First-principles data

Task: estimate the r2SCAN+rVV10 result for CsRbSiTe$_{3}$ [C2/m].
Answer: calculated minimum vertical gap between the valence and conduction bands 1.29 eV

Q: What does r2SCAN give for perovskite caesium cadmium fluoride?
A: The magnetic moment per atom is 0.00 μB per atom.

Q: What does r2SCAN give for CaGeSe$_{2}$ [P2$_{1}$/m]?
A: The formation energy from the elements is -1.23 eV atom⁻¹.

Q: What does linear response in r2SCAN give for Nb$_{12}$Ge$_{3}$Sb [Fm-3]?
A: The electron-phonon coupling constant is 1.58.

Task: estimate the r2SCAN+rVV10 result for Fr2SnBi2 [Ibam].
Answer: formation energy from the elements -0.40 eV atom⁻¹

Q: What does r2SCAN give for Ba$_{2}$MgMoN$_{4}$ [P3$_{1}$21]?
A: The V/N is 18.4 A^3/atom.

Task: estimate the r2SCAN+rVV10 result for NaAcS$_{2}$ [R-3m].
Answer: formation energy from the elements -2.10 eV atom⁻¹

Task: estimate the r2SCAN result for NaNiSe [P4/nmm].
Answer: largest atomic magnetic moment 0.90 Bohr magnetons, μ$_{0M}$ 0.22 T, magnitude of the spin polarisation P at the Fermi energy 100 % and energy of the lowest non-ferromagnetic order relative to the ferromagnetic state 6 meV per magnetic atom

When Sr2CdAs2 (Cmc21) is measured, the volume is 28.52 Å³/atom (150 K, diffraction).
Task: estimate the HSE06 result for Sr$_{2}$CdAs$_{2}$ [Cmc2$_{1}$].
Answer: V/N 29.1 A^3/atom

Q: What does r2SCAN+rVV10 give for NaCaIn$_{2}$Se$_{4}$ [I-4m2]?
A: The minimum principal-axis plasma energy ħω_p,min is 1.49 eV, the solar absorption efficiency of a flat surface is 68 %, the −ε′/ε″ (633 nm) is 0.00 and the reflectivity R(λ = 633 nm) is 25 %.

Task: estimate the PBEsol result for Nb2AsP [P-6m2].
Answer: magnetic moment per atom 0.00 μB per atom

Q: What does r2SCAN give for SrGeTeO$_{6}$ [P312]?
A: The ρ is 5.24 g/cc, the energy relative to competing phases is -58 meV per atom and the cohesive energy E$_{c}$ is 4.75 eV atom⁻¹.

Task: estimate the r2SCAN+rVV10 result for RbMgAs [P4/nmm].
Answer: V/N 28.1 A^3/atom

Task: estimate the HSE06 result for Li2SrGe [Pmmn].
Answer: magnetic moment per atom 0.00 μB per atom

Task: estimate the r2SCAN+rVV10 result for Lu4NH4 [R-3m].
Answer: V/N 13.0 A^3/atom

Q: What does r2SCAN with independent particles and HSE06's gap, at long wavelengths give for Ca(N$_{3}$)$_{2}$ (calcium diazide) [Ccce] (gap: HSE06, wavelength: 546, thickness: 500)?
A: The index of refraction n(λ → ∞) at the independent-particle level is 1.91 and the static birefringence Δn (IPA) is 0.919.

Q: What does r2SCAN give for Ti$_{4}$Mo$_{3}$Zn [P4mm]?
A: The ρ is 7.09 g/cc, the cohesive energy E$_{c}$ is 4.77 eV atom⁻¹ and the total DOS at the Fermi energy is 0.913 per eV per atom.

Task: estimate the r2SCAN result for CsLiHfTe$_{3}$ [Cmcm] (remark: without LO-TO splitting).
Answer: maximum zone-center phonon frequency (no LO-TO splitting) 386 1/cm

Q: What does r2SCAN+rVV10 give for MgPdCl$_{5}$ [P-1]?
A: The ρ is 3.23 g/cc and the cohesive energy E$_{c}$ is 3.13 eV atom⁻¹.

Task: estimate the HSE06 result for Si(OH)$_{2}$F$_{2}$ [Pbca].
Answer: calculated bandgap 8.40 eV

Task: estimate the PBEsol result for ThIrSn [P-62m].
Answer: ρ(300 K) 37.5 uOhm cm

Q: What does r2SCAN give for AcCuCdSe$_{3}$ [Cmcm]?
A: The V/N is 23.9 A^3/atom.

Task: estimate the HSE06 result for K$_{2}$NiPt$_{2}$Te$_{4}$ [Fmmm].
Answer: calculated bandgap 0.89 eV

Task: estimate the TASK result for Ag$_{2}$HgI$_{4}$ (silver mercuric iodide) [P-42m].
Answer: calculated TASK band gap indirectness (E$_{dir}$ − E$_{g}$) 0.10 eV

Q: What does HSE06 give for MgGa$_{2}$As$_{2}$S$_{4}$ [R-3m]?
A: The calculated minimum vertical gap between the valence and conduction bands is 0.60 eV.

Task: estimate the r2SCAN result for Au$_{3}$InBi$_{2}$ [P3m1].
Answer: ρ 12.36 g/cc, energy relative to competing phases 30 meV per atom, cohesive energy E$_{c}$ 2.94 eV atom⁻¹ and total DOS at the Fermi energy 0.41 per eV per atom

Task: estimate the r2SCAN result for CeTh$_{2}$O$_{6}$ [Immm].
Answer: lattice contribution to the thermal conductivity at 300 K (directional average, single isotope per element, r2SCAN + BTE) 9.80 W/(m K) and four-phonon scattering fraction for heat-carrying modes at 300 K from the Boltzmann transport equation with r2SCAN 4 %

Q: What does r2SCAN give for KN4ReZn2 [P3, trigonal]?
A: The formation energy from the elements is -0.22 eV atom⁻¹.

Q: What does PBEsol give for elpasolite BiNaCs2Br6?
A: The V/N is 36.7 A^3/atom.

Task: estimate the the Bethe-Salpeter equation (on r2SCAN's bands) result for Sr(PF6)Cl [Pnma].
Answer: total oscillator strength density of the lowest-lying bright exciton 0.27 per nm³, exciton singlet–triplet splitting 88.0 meV, lowest bright exciton oscillator strength for optimally polarised light 0.8 per nm³, S$_{1}$ exciton binding energy (BSE) 1.165 eV, splitting between the lowest singlet and the lowest bright exciton 0.000 meV and energy of the first non-dark singlet exciton relative to the lowest singlet 0.000 meV

Task: estimate the r2SCAN+rVV10 result for InTa$_{2}$S$_{4}$ [Pmm2].
Answer: ρ 6.68 g/cc, energy relative to competing phases 27 meV per atom, cohesive energy E$_{c}$ 5.61 eV atom⁻¹ and total DOS at the Fermi energy 0.34 per eV per atom

Q: What does r2SCAN+rVV10 give for Rb2TlSbI6 [I4/m]?
A: The formation energy from the elements is -0.96 eV atom⁻¹.